Computed values

A nanosheet of SnSSe (ΔL/L0 = +2.25% along the in-plane direction orthogonal to a shortest lattice vector, other dimensions clamped) was studied in WC, where its calculated band-gap energy equals 0.70 eV.
Within SevenNet-0 (machine-learned potential), In3Cu5O4 (Cm) (at 2.5 GPa) is found to have a V/N of 15.5 Å³/atom.
Within DFT (LDA), WMo (Cmmm) (on the lattice of TaMo) is found to have a density of states N(E) averaged over approximately EF ± 0.2 eV of 0.544 states/eV per atom and an average electron speed at the Fermi level of 7.526 10⁵ m/s.
Sn2GeSiO8 (Cmm2) (+2% biaxial strain in the (001) plane) was studied in DFT-PBE, where its calculated band-gap energy equals 1.03 eV.
Within rev-vdW-DF2, monoclinic Sn2Ge2SSe3 (Pm, #6) (pressurized to 2 GPa) is found to have a longest Se–neighbour distance in the first coordination sphere of 2.808 Å and a ΔV/V of -5.316 %.
Within DFT-r2SCAN, YScTaNbO8 (P2) (-3.6% uniaxial strain along [001]) is found to have a directionally averaged hole effective mass (harmonic mean) of 1.862 m_e, an elastic strain energy of 11.24 meV atom⁻¹ and an applied uniaxial stress (σ > 0 for tension) of -7.878 GPa.
tetragonal LiOH (P4/nmm, #129) (+1% (001) biaxial strain) was studied in rev-vdW-DF2, where its calculated direct gap Eg,dir equals 4.091 eV.
Within GW (G₀W₀@PBE), monoclinic TaLi5O5 (C2/m, #12) is found to have a calculated band-gap energy of 5.83 eV.
Within DFT-PBE, monoclinic AlGa5N4P2 (Cm, #8) (-1% (001) biaxial strain) is found to have an elastic strain energy of 2.168 meV atom⁻¹ and an average in-plane stress (σxx + σyy)/2 (tensile > 0) of -2.408 GPa.
monoclinic CdSnO2 (Pm, #6) (pressurized to 16 GPa) was studied in DFT (LDA), where its calculated band-gap energy equals 0.00 eV.
Within DFT-PBEsol, trigonal Zn2SrN2 (P-3m1, #164) is found to have a calculated direct gap Eg,dir of 0.489 eV. Experiment gives it a band gap of 1.6 eV (powder).
Within DFT-HSE06, a nanosheet of GeBi2Te4 (both in-plane lattice constants changed by +1%) (remark: doubtful) is found to have a VBM depth below vacuum of 5.58 eV.
Within DFT-PBE, θ-TaN (remark: without LO-TO splitting) is found to have a highest-frequency Γ mode without LO–TO splitting of 530 cm-1.
Within DFT-PBEsol, trigonal AlBiPAs (P3m1, #156) (in the InAlPAs lattice) is found to have a density of states N(E) averaged over approximately EF ± 0.2 eV of 0.303 states/eV per atom and an average electron speed at the Fermi level of 5.083 10⁵ m/s.
SnGe3Si8 (P3m1) (-1% uniaxial strain along [0001]) was studied in DFT-PBE, where its average strain perpendicular to the loading direction equals 0.168 %.
Ag2AlGaTe4 (I-4) was studied in HSE06@PBE, where its calculated band-gap energy equals 1.50 eV.
Within DFT-PBE, Sc2AlN3 (P-3m1) (+1.2% uniaxial strain along [0001]) is found to have a V/N of 10.6 Å³/atom.
Within HSE06@PBE, polar orthorhombic HfO2 (Pca21, #29) (uniaxial strain ∥ [100]: +2.4%) is found to have a calculated direct gap Eg,dir of 6.472 eV. In the lab, unstrained HfO2 (monoclinic, P21/c) shows a smallest direct gap of 5.61 eV (powder, 300 K, diffuse reflectance).
Within DFT-r2SCAN, orthorhombic BiTlO3 (Pbcm, #57) is found to have a directionally averaged hole effective mass (harmonic mean) of 1.337 m_e.
hexagonal TiO (P-6m2, #187) was studied in DFT-PBE, where its formation energy per atom equals -2.52 eV atom⁻¹. As measured, TiO (phase not stated) has a formation enthalpy of -519.7 kJ/mol (298 K).
Within MACE-MPA-0 (machine-learned potential), Sr2RuNbO6 (P4/mbm) is found to have a V/N of 13.2 Å³/atom.
orthorhombic VWSe4 (Cmmm, #65) was studied in revTPSS, where its DOS at EF equals 0.792 states/eV per atom, its DOS spin polarization near EF equals 11.81 % and its max. atomic spin moment ms equals 1.025 μB.
monoclinic InAuI4 (C2/m, #12) (pressurized to 2 GPa) was studied in PBE+D3(BJ), where its V/N equals 32.0 Å³/atom.
Within DFT-PBE, orthorhombic Cd4Au (Ccce, #68) (remark: doubtful) is found to have a density of states N(E) averaged over approximately EF ± 0.2 eV of 0.323 states/eV per atom.
Within PW91, NiAs-type NiTe is found to have a density of states N(E) averaged over approximately EF ± 0.2 eV of 0.593 states/eV per atom and an average electron speed at the Fermi level of 4.940 10⁵ m/s.
trigonal ZnCd2Te3 (P3m1, #156) was studied in Stillinger-Weber (force field), where its elastic stiffness constant C44 equals 16.84 GPa, its Poisson's ratio (Hill) equals 0.311, its polycrystalline longitudinal elastic wave velocity vl equals 3.551 km/s, its speed of sound (shear waves, polycrystal) equals 1.858 km/s and its θD from elastic constants equals 195.0 K.
rhombohedral LuNaS2 (R-3m, #166) (+1.2% shear deformation between [1-100] and [11-20]) was studied in PET-OMat-S (machine-learned potential), where its elastic strain energy equals 0.385 meV atom⁻¹ and its shear stress τ equals 0.477 GPa.
Within RPBE, tetragonal NiPtZr2 (P4/mmm, #123) is found to have a formation energy per atom of -0.64 eV atom⁻¹.
rhombohedral PtCo3GeSi3 (R3, #146) (under biaxial strain of +1.5% in the (11-20) plane, other dimensions fixed) was studied in DFT-PBE (remark: doubtful), where its elastic strain energy equals 6.845 meV atom⁻¹.
Within GFN1-xTB (tight binding), orthorhombic ordered Ge0.0625Si0.9375 (Amm2, #38) is found to have a calculated direct gap Eg,dir of 0.549 eV.
Within DFT-PBE, gupeiite (Fe3Si) is found to have a density of states N(E) averaged over approximately EF ± 0.2 eV of 0.708 states/eV per atom, an average electron speed at the Fermi level of 2.740 10⁵ m/s, a DOS spin polarization near EF of -10.74 % and a max. atomic spin moment ms of 2.457 μB. In experiments on it, the ordered moment is 1.35 μB (DO3 ordered, for Fe, polarized neutron diffraction).
Within DFT-r2SCAN, B2 FeCo (remark: doubtful) is found to have an average electron speed at the Fermi level of 5.713 10⁵ m/s.